Simulation summary

Calculations on tetragonal InB₃P₄ (No. 121) with LDA yield an electron effective mass m* of 0.29 m0.

Calculations on tetragonal ordered In₀.₂₅Ga₀.₅Al₀.₂₅As (No. 111) with PET-OMAD-S (machine-learned potential) yield a volume per atom of 24.1 Å3/atom.

Calculations on Ga2AlN3 (P3m1) (+1% biaxial strain in the (0001) plane) with r²SCAN yield a m_h* (harmonic average over directions) of 0.470 m0, a strain energy per atom of 3.112 meV/atom and a mean biaxial stress (tension positive) of 4.650 GPa.

Calculations on WC-type molybdenum monophosphide (at 2 GPa) with r²SCAN yield a volume per atom of 14.3 Å3/atom. Experiment gives MoP (P-6m2) at ambient pressure a volume of 14.35 Å³/atom (diffraction).

Calculations on layered LiRhO₂ (-1% biaxial strain in the (0001) plane) with PBEsol yield a c33 of 169.2 GPa, a c44 of 37.08 GPa, a strain energy per atom of 1.874 meV/atom, a mean biaxial stress (tension positive) of -3.079 GPa, a Poisson's ratio ν_H in the Hill approximation of 0.332 and a polycrystalline longitudinal sound velocity of 5.677 km s⁻¹.

Calculations on AlB2-type ScB2 (P6/mmm) (at 3 GPa) with PET-MAD-S 1.6 (machine-learned potential) yield a lowest zone-center optical phonon frequency (negative if imaginary) of 434.4 cm^-1.

Calculations on tetragonal dizirconium silicide (Zr₂Si) (No. 140) with PBEsol yield a mass density of 6.182 g/cm3, an average distance from each atom to its closest neighbor of 2.744 angstrom, a unit-cell parameter a of 6.555 angstrom, a length of lattice vector c of 5.265 angstrom and a Si-site bond length averaged over the 10 nearest neighbours of 2.766 angstrom. As measured, it has a density of 5.99 g/cm³ and a = 6.568 Å (CuAl2 type).

With PET-OMAD-S (machine-learned potential), we obtain for cooperite (platinous sulfide) (-1.5% uniaxial strain along [001]) a strain energy per atom of 1.932 meV/atom and a uniaxial normal stress (compression negative) of -2.341 GPa.

With HSE06@PBE, we obtain for cubic boron monoarsenide (No. 216) (-0.75% uniaxial strain along [110]) a calculated bandgap energy of 1.75 eV. Experimentally, unstrained BAs (F-43m) has a band gap of 1.8 eV (approximate value).

With MACE-MPA-0 (machine-learned potential), we obtain for cubic NbWMoNi (No. 216) a formation energy per atom of 0.09 eV/atom.

With PET-OMat-S (machine-learned potential), we obtain for trigonal Ag₂Ga₃ (No. 164) a volume per atom of 19.4 Å3/atom.

With PET-OMAD-S (machine-learned potential), we obtain for rocksalt hafnium(III) nitride a bulk modulus B of 264 GPa. In the lab, HfN (Fm-3m) shows a bulk modulus of 260 GPa.

Calculations on ZnSiN2 (R3m) with GW (G0W0@PBE) yield a calculated bandgap energy of 2.01 eV.

With PET-OMAD-S (machine-learned potential), we obtain for tetragonal YCo₂B₂ (No. 139) a bulk modulus B of 150 GPa.

Calculations on tetragonal LaVO4 (I41/amd) with PET-OMAD-S (machine-learned potential) yield a lowest zone-center optical phonon frequency (negative if imaginary) of 79.55 cm^-1.

Calculations on Cu (Fm-3m) (at 12 GPa) with r²SCAN yield a bulk resistivity at room temperature of 1.4 μΩ·cm. As measured, Cu (fcc, Fm-3m) at ambient pressure has a resistivity of 1.71 μΩ cm (300 K).

With PBEsol, we obtain for L12 PdCu₃ (No. 221) a mass density of 10.12 g/cm3, an average distance from each atom to its closest neighbor of 2.583 angstrom, a unit-cell parameter a of 3.653 angstrom and a Pd-site bond length averaged over the 12 nearest neighbours of 2.583 angstrom. In experiments on it, a = 3.722 Å (L1_2).

Calculations on cubic K₄ClF₃ (No. 221) with LDA yield a formation energy per atom of -2.62 eV/atom.

With PW91, we obtain for InW3 (Fm-3m) (remark: doubtful: the cell and its end members may not have kept one structure) an alloy formation energy referenced to the Im3̄m phases of tungsten and indium of 580.7 meV/atom.

Calculations on rocksalt calcium monosulfide (No. 225) (-1.2% uniaxial strain along [001]) with PET-OMAD-S (machine-learned potential) yield a volume per atom of 22.2 Å3/atom. Experiment gives unstrained CaS (Fm-3m) a volume of 23.03 Å³/atom (diffraction).

With PBE+D3(BJ), we obtain for MgLi2O2 (P-3m1) a c13 of 54.15 GPa, a c33 of 219.1 GPa, a c44 of 102.8 GPa, a Poisson's ratio ν_H in the Hill approximation of 0.187, a polycrystalline longitudinal sound velocity of 9.272 km s⁻¹ and a polycrystalline transverse sound velocity of 5.753 km s⁻¹.

With PBEsol, we obtain for wurtzite ZnO (P63mc) (+1.2% biaxial strain in the (0001) plane) a unit-cell parameter a of 3.276 angstrom, a length of lattice vector c of 5.162 angstrom, a mass density of 5.632 g/cm3, an average distance from each atom to its closest neighbor of 1.982 angstrom, a shortest O–neighbor distance in the first coordination shell of 1.982 angstrom and a longest center-to-vertex distance in the O coordination polyhedron of 1.988 angstrom. Measurements on unstrained ZnO (wurtzite, P63mc) find a = 3.249, c = 5.207 Å (298 K, natural zincite). Measurements on unstrained ZnO (zincite, P63mc) find a density of 5.606 g/cm³.

Calculations on Ga2AlP2Sb (Cm) with PBEsol (remark: doubtful) yield a m_h* (harmonic average over directions) of 0.183 m0.

With PET-OMAD-S (machine-learned potential), we obtain for AlB2-type yttrium diboride a c44 of 153.9 GPa, a Poisson's ratio ν_H in the Hill approximation of 0.152, a polycrystalline longitudinal sound velocity of 8.107 km s⁻¹, a polycrystalline transverse sound velocity of 5.194 km s⁻¹ and a Debye temperature from elastic constants of 745.6 K.